- scheelite-type KTcO$_{4}$ in I4$_{1}$/a, #88: PBEsol G$_{VRH}$ 11.79 GPa, aggregate Young's modulus Y (VRH) 30.08 GPa, C11 35.68 GPa, C12 16.25 GPa, C13 15.64 GPa
- CuBaAs (copper barium arsenide) in P-6m2, #187: PBEsol G$_{VRH}$ 37.04 GPa, aggregate Young's modulus Y (VRH) 91.92 GPa, C11 122.5 GPa, C12 39.37 GPa, C13 28.62 GPa, C33 98.60 GPa
- MgB2C2 in P-3m1: PBEsol G$_{VRH}$ 182.8 GPa, aggregate Young's modulus Y (VRH) 434.5 GPa, C11 666.0 GPa, C12 56.26 GPa, C13 100.5 GPa
- cubic GaN: PET-OMAD-S (machine-learned potential) G$_{VRH}$ 100.3 GPa, aggregate Young's modulus Y (VRH) 253.7 GPa, C11 261.3 GPa, C12 138.8 GPa, C44 139.6 GPa, highest Γ-point phonon frequency of the simulation cell 657.2 1/cm; vs experiment: C11 285 GPa (4.7 K, picosecond acoustics); GaN (F-43m): Young's modulus 293 GPa (film, Berkovich nanoindentation), C12 149 GPa (film, 515 nm, 295 K, surface Brillouin scattering), C44 157.7 GPa (film, 515 nm, 295 K, surface Brillouin scattering); GaN (P63mc): shear modulus 118 GPa
- wurtzite MgS: PBEsol G$_{VRH}$ 17.75 GPa, aggregate Young's modulus Y (VRH) 48.34 GPa, C11 85.12 GPa, C12 50.54 GPa, C13 44.26 GPa
- defect chalcopyrite CdGa$_{2}$Te$_{4}$: PET-OMAD-S (machine-learned potential) G$_{VRH}$ 17.70 GPa, aggregate Young's modulus Y (VRH) 44.13 GPa, C11 42.00 GPa, C12 17.95 GPa, C13 23.78 GPa, C33 48.33 GPa
- AgCuPt in F-43m: PET-OMat-S (machine-learned potential) G$_{VRH}$ 21.18 GPa, aggregate Young's modulus Y (VRH) 59.97 GPa, C11 145.0 GPa, C12 105.2 GPa, C44 22.10 GPa, polycrystalline Poisson's ratio ν (Hill average) 0.416
- ordered In$_{0.5}$Ga$_{0.5}$N in P-4m2, #115, +1% biaxial strain in the (110) plane: PBEsol G$_{VRH}$ 73.01 GPa, aggregate Young's modulus Y (VRH) 188.9 GPa, energy difference ΔE with respect to the unstrained lattice 1.480 meV per atom, avg. in-plane stress (+ = tension) 1.802 GPa, polycrystalline Poisson's ratio ν (Hill average) 0.294
- AlBNAs in R3m: PET-OMAD-S (machine-learned potential) G$_{VRH}$ 88.11 GPa, aggregate Young's modulus Y (VRH) 220.3 GPa, C11 299.0 GPa, C12 81.00 GPa, C13 62.92 GPa, C33 310.5 GPa
- LiAgIn$_{2}$Te$_{4}$ (lithium silver indium telluride) in I-4, #82: LDA G$_{VRH}$ 13.32 GPa, aggregate Young's modulus Y (VRH) 35.75 GPa, highest Γ-point phonon frequency of the simulation cell 345.9 1/cm, alloy formation enthalpy from the I-42d parent compounds AgInTe$_{2}$ and LiInTe$_{2}$ 0.705 meV per atom, polycrystalline Poisson's ratio ν (Hill average) 0.342, longitudinal sound speed in the polycrystalline material 3.126 km s⁻¹
- ordered Hf$_{0.25}$Zr$_{0.75}$N in I4/mmm, #139: MACE-MPA-0 (machine-learned potential) G$_{VRH}$ 126.4 GPa, aggregate Young's modulus Y (VRH) 326.0 GPa, C11 493.4 GPa, C12 139.5 GPa, C13 139.5 GPa, C33 496.7 GPa
- zinc-blende InAs: PBEsol G$_{VRH}$ 26.35 GPa, aggregate Young's modulus Y (VRH) 68.30 GPa, C11 78.46 GPa, C12 44.47 GPa, C44 35.36 GPa, polycrystalline Poisson's ratio ν (Hill average) 0.296; vs experiment: shear modulus 30.5 GPa (isotropic average), Young's modulus 74 GPa, C11 83.3 GPa (single crystal, 300 K), C12 45.3 GPa (single crystal, 300 K), C44 39.6 GPa, Poisson's ratio 0.3
- ordered Cd$_{0.25}$Hg$_{0.75}$S in P-43m, #215: PBEsol G$_{VRH}$ 16.05 GPa, aggregate Young's modulus Y (VRH) 44.23 GPa, highest Γ-point phonon frequency of the simulation cell 278.1 1/cm, alloy formation enthalpy from the F-43m parent compounds HgS and CdS 3.011 meV per atom, polycrystalline Poisson's ratio ν (Hill average) 0.378, longitudinal sound speed in the polycrystalline material 3.447 km s⁻¹
- ordered Cd$_{0.5}$Zn$_{0.5}$O in P3m1, #156: PBEsol G$_{VRH}$ 24.24 GPa, aggregate Young's modulus Y (VRH) 67.99 GPa, C11 142.8 GPa, C12 92.50 GPa, C13 97.75 GPa, C33 200.3 GPa
- L12 NbIr$_{3}$: PET-OMAD-S (machine-learned potential) G$_{VRH}$ 191.2 GPa, aggregate Young's modulus Y (VRH) 474.3 GPa, C11 493.6 GPa, C12 209.5 GPa, C44 233.4 GPa, highest Γ-point phonon frequency of the simulation cell 190.2 1/cm
- BN in P-6m2: rev-vdW-DF2 G$_{VRH}$ 95.01 GPa, aggregate Young's modulus Y (VRH) 231.9 GPa, energy relative to wurtzite -16.46 meV per atom, polycrystalline Poisson's ratio ν (Hill average) 0.220; vs experiment: BN (cubic, F-43m): shear modulus 405 GPa (polycrystal, 298 K, binderless sintered, grain size 2-12 um), Poisson's ratio 0.15; BN (hexagonal, P63/mmc): Young's modulus 33.9 GPa (ceramic, 297 K, hot-pressed, 97% BN, perpendicular to molding pressure)
- L12 LaPd3 in Pm-3m: PET-OMAD-S (machine-learned potential) G$_{VRH}$ 114.4 GPa, aggregate Young's modulus Y (VRH) 295.3 GPa, C11 309.6 GPa, C12 197.5 GPa, C44 183.7 GPa, highest Γ-point phonon frequency of the simulation cell 220.4 1/cm
- zinc-blende ZnSe, -2.4% biaxial strain in the (001) plane: PBEsol G$_{VRH}$ 28.28 GPa, aggregate Young's modulus Y (VRH) 75.01 GPa, energy difference ΔE with respect to the unstrained lattice 7.353 meV per atom, avg. in-plane stress (+ = tension) -2.074 GPa, polycrystalline Poisson's ratio ν (Hill average) 0.326; vs experiment: unstrained ZnSe (F-43m): shear modulus 29.1 GPa, Young's modulus 75.4 GPa (polycrystal, ultrasonic pulse-echo overlap); unstrained ZnSe (zinc blende, F-43m): Poisson's ratio 0.28
- InBNP in P3m1, #156: LDA G$_{VRH}$ 81.89 GPa, aggregate Young's modulus Y (VRH) 206.9 GPa, C11 266.7 GPa, C12 77.08 GPa, C13 60.10 GPa, C33 396.1 GPa
- RbCl in Pm-3m: PET-OMAD-S (machine-learned potential) G$_{VRH}$ 11.35 GPa, aggregate Young's modulus Y (VRH) 28.56 GPa, C11 43.28 GPa, C12 7.98 GPa, C44 8.38 GPa, polycrystalline Poisson's ratio ν (Hill average) 0.259; vs experiment: RbCl (cubic, Fm-3m): Young's modulus 21 GPa (polycrystal, 293 K); RbCl (rock salt, Fm-3m): shear modulus 7.69 GPa (300 K, Hill average of single-crystal elastic constants, resonance), Poisson's ratio 0.299 (298 K, Hill average from single-crystal stiffnesses, ultrasonic pulse)
- alpha-AlH$_{3}$, -0.75% biaxial strain in the (0001) plane: PBEsol G$_{VRH}$ 48.72 GPa, aggregate Young's modulus Y (VRH) 104.1 GPa, C11 91.68 GPa, C12 -7.09 GPa, C13 20.13 GPa
- B3 AlP: PBEsol G$_{VRH}$ 45.84 GPa, aggregate Young's modulus Y (VRH) 117.0 GPa, C11 128.1 GPa, C12 66.43 GPa, C44 59.77 GPa, highest Γ-point phonon frequency of the simulation cell 434.0 1/cm
- In$_{4}$Sb$_{3}$N in P-43m, #215: PBEsol G$_{VRH}$ 8.50 GPa, aggregate Young's modulus Y (VRH) 24.22 GPa, highest Γ-point phonon frequency of the simulation cell 395.8 1/cm, alloy formation enthalpy from the F-43m parent compounds InSb and InN 189.2 meV per atom, polycrystalline Poisson's ratio ν (Hill average) 0.425, H$_{V}$ (empirical estimate) 1.284 GPa
- W2Al3 in I4/mmm: PET-OMAD-S (machine-learned potential) G$_{VRH}$ 40.14 GPa, aggregate Young's modulus Y (VRH) 111.0 GPa, C11 176.4 GPa, C12 175.8 GPa, C13 110.4 GPa, C33 276.3 GPa
- NbTa2C3 in I4/mmm: PET-OMat-S (machine-learned potential) G$_{VRH}$ 175.4 GPa, aggregate Young's modulus Y (VRH) 441.3 GPa, C11 531.1 GPa, C12 246.1 GPa, C13 141.7 GPa, C33 615.8 GPa
- ordered Mg$_{0.5}$Cd$_{0.5}$Se in P3m1, #156: PBEsol G$_{VRH}$ 14.43 GPa, aggregate Young's modulus Y (VRH) 39.47 GPa, C11 70.74 GPa, C12 42.87 GPa, C13 36.19 GPa
- KF in Fm-3m: PBE G$_{VRH}$ 16.72 GPa, aggregate Young's modulus Y (VRH) 42.13 GPa, C11 59.37 GPa, C12 14.14 GPa, C44 13.64 GPa, highest Γ-point phonon frequency of the simulation cell 193.2 1/cm; vs experiment: shear modulus 16 GPa, Young's modulus 41 GPa, C11 64.9 GPa (cubic, single crystal, 295 K), C12 14.9 GPa (rock salt, single crystal), C44 12.5 GPa (single crystal, 300 K)
- ordered Mo$_{3}$Si$_{0.5}$Ge$_{0.5}$ in Pm-3, #200: PET-OMAD-S (machine-learned potential) G$_{VRH}$ 128.9 GPa, aggregate Young's modulus Y (VRH) 328.1 GPa, highest Γ-point phonon frequency of the simulation cell 324.5 1/cm, alloy formation enthalpy from the Pm-3n parent compounds Mo$_{3}$Si and Mo$_{3}$Ge 1.387 meV per atom, polycrystalline Poisson's ratio ν (Hill average) 0.273, longitudinal sound speed in the polycrystalline material 6.538 km s⁻¹
- cubic BaCl$_{2}$ in Fm-3m, #225: PET-OMAD-S (machine-learned potential) G$_{VRH}$ 8.75 GPa, aggregate Young's modulus Y (VRH) 24.04 GPa, C11 48.68 GPa, C12 23.31 GPa, C44 6.80 GPa, polycrystalline Poisson's ratio ν (Hill average) 0.374
- Al-Co-Cu compound AlCoCu$_{2}$ in P4mm, #99: EAM (force field) (remark: doubtful: it relaxed to a cell whose proportions differ from the given one's by over 8%) G$_{VRH}$ 31.34 GPa, aggregate Young's modulus Y (VRH) 85.55 GPa, C11 116.4 GPa, C12 101.2 GPa, C13 101.1 GPa, C33 111.7 GPa
- NbAsP in Cm, #8: PBEsol G$_{VRH}$ 104.2 GPa, aggregate Young's modulus Y (VRH) 254.4 GPa, highest Γ-point phonon frequency of the simulation cell 375.1 1/cm, alloy formation enthalpy from the C2/m parent compounds NbAs$_{2}$ and NbP$_{2}$ 16.64 meV per atom, polycrystalline Poisson's ratio ν (Hill average) 0.221, longitudinal sound speed in the polycrystalline material 6.635 km s⁻¹
- β-cristobalite SiO$_{2}$ in I-42d, #122, -1.5% biaxial strain in the (110) plane: PBEsol G$_{VRH}$ 27.41 GPa, aggregate Young's modulus Y (VRH) 60.45 GPa, energy difference ΔE with respect to the unstrained lattice 1.989 meV per atom, avg. in-plane stress (+ = tension) -1.216 GPa, polycrystalline Poisson's ratio ν (Hill average) 0.103; vs experiment: unstrained SiO2 (amorphous): Poisson's ratio 0.17 (glass); unstrained SiO2 (amorphous, glass): shear modulus 31 GPa; unstrained SiO2 (amorphous, vitreous): Young's modulus 73 GPa (298 K)